Cu3BrCl2 (I-4m2, No. 119)
functional: r2SCAN+rVV10
shear modulus: 9 GPa
Young's modulus: 25 GPa

copper oxide CuO (P42/mmc, No. 131)
functional: DFT-PBE
shear modulus: 25 GPa
Young's modulus: 72 GPa
experiment: CuO (C2/c): shear modulus 47 GPa (polycrystal, measured elastic data extrapolated to full density), Young's modulus 125 GPa (polycrystal, measured elastic data extrapolated to full density)

rhodium platinum indium phosphide Rh4Pt4In2P (P4/mmm, No. 123)
functional: DFT-r2SCAN
shear modulus: 76 GPa
Young's modulus: 204 GPa

BaEu2(BO3)2 (Cm, No. 8)
functional: DFT-r2SCAN
shear modulus: 34 GPa
Young's modulus: 91 GPa

Eu4Sb2O (I4/mmm)
functional: DFT-r2SCAN
shear modulus: 31.5 GPa
Young's modulus: 78 GPa

BaTe2O6 (Cmcm, No. 63)
functional: DFT-r2SCAN
shear modulus: 38 GPa
Young's modulus: 100 GPa

IrAsS (Pca21, No. 29)
functional: DFT-r2SCAN
shear modulus: 123 GPa
Young's modulus: 300 GPa

barium calcium beryllium nitride BaCaBe4N4 (P4/mcc, No. 124)
functional: r2SCAN+rVV10
shear modulus: 37 GPa
Young's modulus: 100 GPa

bismuth telluride Bi4Te3 (P-3m1, No. 164)
functional: r2SCAN+rVV10
shear modulus: 12 GPa
Young's modulus: 32 GPa

strontium calcium gold silicide SrCaAu2Si2 (P-6m2, No. 187)
functional: DFT-r2SCAN
shear modulus: 32 GPa
Young's modulus: 83 GPa

Na2H(OH) (Pnma)
functional: DFT-PBE
shear modulus: 7.8 GPa
Young's modulus: 20 GPa

rubidium lithium telluride Rb2Li4Te3 (I4/mmm, No. 139)
functional: DFT-r2SCAN
shear modulus: 13 GPa
Young's modulus: 33 GPa

Re5BC2 (P3m1, No. 156)
functional: DFT-r2SCAN
shear modulus: 273 GPa
Young's modulus: 670 GPa

RbSbTeO6 (Imma, No. 74)
functional: DFT-r2SCAN
shear modulus: 89 GPa
Young's modulus: 216 GPa

europium tantalum tungsten boride EuTaWB6 (Imm2, No. 44)
functional: DFT-r2SCAN
shear modulus: 160 GPa
Young's modulus: 388 GPa

titanium zinc carbide Ti2ZnC (P63/mmc, No. 194)
functional: DFT-r2SCAN
shear modulus: 75 GPa
Young's modulus: 190 GPa

titanium nickel arsenide TiNiAs (P63mc, No. 186)
functional: DFT-r2SCAN
shear modulus: 68 GPa
Young's modulus: 176 GPa

Zr2Ga intermetallic (I4/mcm, No. 140)
functional: DFT-PBE
shear modulus: 51 GPa
Young's modulus: 133 GPa

HfOS (P213, No. 198)
functional: DFT-PBE
shear modulus: 58 GPa
Young's modulus: 152 GPa

MgZn2-type ScRe2
functional: DFT-PBE
shear modulus: 74.1 GPa
Young's modulus: 200 GPa

sodium bismuth fluoride NaBiF4 (P3, No. 143)
functional: r2SCAN+rVV10
shear modulus: 35 GPa
Young's modulus: 92 GPa

mercury gold tin selenide HgAu2SnSe4 (I-4, No. 82)
functional: r2SCAN+rVV10
shear modulus: 7.3 GPa
Young's modulus: 19.9 GPa

Ca2Yb2Sb2O (I4/mmm, No. 139)
functional: r2SCAN+rVV10
shear modulus: 39 GPa
Young's modulus: 96 GPa

CsCl-type TiFe
functional: DFT-r2SCAN
shear modulus: 117 GPa
Young's modulus: 295 GPa

lutetium iridium selenide LuIrSe3 (R-3, No. 148)
functional: DFT-r2SCAN
shear modulus: 44 GPa
Young's modulus: 113 GPa

VSiC2 (R-3m, No. 166)
functional: DFT-r2SCAN
shear modulus: 212 GPa
Young's modulus: 506 GPa

CaP2N4 (I-4, No. 82)
functional: DFT-r2SCAN
shear modulus: 79 GPa
Young's modulus: 199 GPa

potassium thallium uranium oxide KTlU2O6 (Fm-3m, No. 225)
functional: DFT-r2SCAN
shear modulus: 68 GPa
Young's modulus: 176 GPa

calcium copper oxide CaCu2O2 (I41/amd, No. 141)
functional: DFT-r2SCAN
shear modulus: 31 GPa
Young's modulus: 83 GPa

zirconium tantalum cobalt boride ZrTaCoB6 (Pmma, No. 51)
functional: DFT-r2SCAN
shear modulus: 211 GPa
Young's modulus: 506 GPa

magnesium silver germanide MgAgGe (P4/nmm, No. 129)
functional: DFT-PBE
shear modulus: 19 GPa
Young's modulus: 52 GPa

Sc3CNF2 (P21/m, No. 11)
functional: r2SCAN+rVV10
shear modulus: 50 GPa
Young's modulus: 124 GPa